First-principles data

Cr2AlC in R3m, no. 160 | r²SCAN | coefficient of thermal expansion (CTE) in the a direction at 300 K 9.5 10⁻⁶/K | b-axis CTE at 300 K 9.5 10⁻⁶/K | lattice thermal expansion coefficient (1/c)(dc/dT) at 300 K 9.4 10⁻⁶/K [experiment: Cr2AlC (P63/mmc): linear thermal expansion coefficient = 12.8 10⁻⁶/K (powder, in the basal plane, 298 to 1073 K, high-temperature X-ray diffraction), linear thermal expansion coefficient = 12 10⁻⁶/K (along c, 298 to 1073 K, high-temperature XRD)]
BiFeSe in Pbca, at 300 K | r²SCAN (remark: metallic, and in good metals electrons carry most of the heat; the lattice part leaves out scattering by electrons, so may be too high) | intragrain lattice thermal conductivity along a for a grain size of 100 nm 1.7 W/m-K | phonon thermal conductivity in the b direction inside one 100 nm grain 1.6 W/m-K | phonon thermal conductivity in the c direction inside one 100 nm grain 1.4 W/m-K
hexagonal La2O3, T = 300 K | r²SCAN | phonon frequency below which 50% of the heat is carried for a grain size of 100 nm 87 cm^-1 | phonon frequency below which 90% of the heat is carried for a grain size of 100 nm 304 cm^-1
ordered Ga0.25Al0.75N in Pmn21, no. 31, T = 300 K | r²SCAN | 3rd-order/2nd-order force ratio in percent for thermal displacements with classical statistics 12 | percent of heat-carrying phonon scattering due to four-phonon processes 2 | percent of lattice heat conduction due to interband phonon tunneling 0.00